Calculated properties

Formula, Symmetry, Case, Theory, Remark, Result, experiment
Ti2ZrHfO8, "Cm, monoclinic", -, HSEsol, -, theoretical smallest direct gap 5.035 eV, -
TiSiC2, "R3m, rhombohedral", -, PBE, -, lattice constant a 3.192 Å; lattice constant c 16.11 Å; density 3.504 g/cm³; mean distance to the nearest neighbour 1.939 Å, -
ordered HfS1.75Se0.25, "P3m1, trigonal", -2.25% biaxial strain parallel to (0001), PBE+D3(BJ), -, volume 21.2 Å³/atom, -
BN (boron nitride), "Fmm2, orthorhombic", -, HSE06@PBE, -, theoretical band gap 4.61 eV, BN (phase not stated): band gap 6.0 eV (indirect)
wolframite-type InVO4, P2/c, -, PBEsol, -, shortest distance from In to another atom 2.085 Å, -
W2FeCsO8, "P-3c1, trigonal", -, PBE+U, -, volume 20.5 Å³/atom, -
Pt3PdTi4Si4, "P-43m, cubic", -, LDA, -, mean electron mass 0.49 m_e, -
CrBaSb2, "I4/mmm, tetragonal", 4.5 GPa, WC, -, net moment 0.00 μB/atom, -
Ba2CuS3, P-6, on the lattice of Ba2CuSe3, PW91, -, net moment 0.16 μB/atom, -
LaCuOS (lanthanum copper oxysulfide), "P4/nmm, tetragonal", -, PBEsol, -, hole mass (harmonic mean over directions) 0.721 m_e, -
zircon-type BTaO4, -, -, MACE-MPA-0 (machine-learned potential), -, elastic constant C44 158.6 GPa; Poisson's ratio (Hill average) 0.254; longitudinal speed of sound in a polycrystal 7.727 km/s; transverse speed of sound in a polycrystal 4.436 km/s; elastic Debye temperature 704.3 K, -
WAsBr, -, "sheet, +1% biaxial strain in its plane", PBEsol, -, theoretical smallest direct gap 0.864 eV, -
Cr3WN4, "P-6m2, hexagonal", "-2.4% biaxial strain parallel to (11-20), zero out-of-plane strain", PBEsol, doubtful, theoretical band gap 0.00 eV, -
ordered Cd0.5Zn0.5Te, "P-4m2, tetragonal", -2.4% biaxial strain parallel to (110), PBE0@PBE, -, theoretical smallest direct gap 2.389 eV, -
Sn3ZrC4, "P-43m, cubic", "ε_[001] = +0.5%, uniaxial", SevenNet-0 (machine-learned potential), -, volume 16.5 Å³/atom, -
CaB6, Pm-3m, -0.75% uniaxial strain along [001], AM05, -, volume 9.9 Å³/atom, unstrained CaB6 (Pm-3m): volume 10.17 Å³/atom (diffraction)
TiZrHf2Se8, "I-4, tetragonal", -, PBE+U, -, theoretical smallest direct gap 0.603 eV, -
rhombohedral BaTiO3, R3m, -, HSE06, -, theoretical smallest direct gap 4.164 eV, "BaTiO3 (P4mm): smallest direct gap 3.05 eV (298 K, optical absorption)"
NbSn2S3Se3, P3m1, -, PBE+D3(BJ), -, volume 22.3 Å³/atom, -
rutile titanium dioxide, -, -, vdW-DF, -, volume 10.9 Å³/atom, volume 10.39 Å³/atom (diffraction)
ordered In0.5Ga0.5As, "P3m1, trigonal", -, PET-OMat-S (machine-learned potential), -, volume 26.8 Å³/atom, -
InHgPt, "P3m1, trigonal", -2.4% biaxial strain parallel to (0001), LDA, -, density of states within about 0.2 eV of the Fermi level 0.405 states/eV per atom, -
klockmannite CuSe, P63/mmc, at 5 GPa, PBEsol, -, volume 18.4 Å³/atom, CuSe (P63/mmc) at ambient pressure: volume 19.31 Å³/atom (diffraction)
ordered InP0.5Sb0.5, "R3m, rhombohedral", -, PBE, without LO-TO splitting, top optical phonon 280 cm-1, -
Mg2ZrSnO6, Fm-3m, -, PBEsol, doubtful, mean electronic relative permittivity 4.625; long-wavelength refractive index (mean over directions) 2.151, -
ordered Hf0.5Ti0.5Si, "P21/m, monoclinic", +1.6% biaxial strain parallel to (001), PBE, -, theoretical band gap 0.00 eV, -
AuNaCs2Cl6, "I4/mmm, tetragonal", -, PBE+D3(BJ), -, energy of formation -1.44 eV/atom, -
ordered In0.5Al0.5Sb, "R3m, rhombohedral", -, PET-MAD-S 1.6 (machine-learned potential), -, shear modulus (Hill average) 22.35 GPa; Young's modulus (Hill average) 57.74 GPa; elastic constant C11 80.07 GPa; elastic constant C12 31.24 GPa; elastic constant C13 26.30 GPa; elastic constant C33 87.82 GPa, -
cubic lithium sulfide, -, -, PET-OMAD-S+D3(BJ) (machine-learned potential), -, volume 14.2 Å³/atom, volume 15.62 Å³/atom (diffraction)
ordered AlP0.6Sb0.4, "R3m, rhombohedral", -, PBE, -, mean electron mass 0.36 m_e, -
AgTi2, "I4/mmm, tetragonal", "+2% biaxial strain parallel to (001), zero out-of-plane strain", PET-OMat-S (machine-learned potential), -, "energy relative to the unstrained cell 9.028 meV/atom; mean in-plane stress, positive in tension 3.850 GPa", -
C (carbon), -, "two-dimensional (2D) nanosheet, in-plane uniaxial ε = +1%, ⊥ shortest lattice translation, other dimensions kept constant", MACE-MPA-0 (machine-learned potential), without LO-TO splitting, top optical phonon 1211 cm-1, -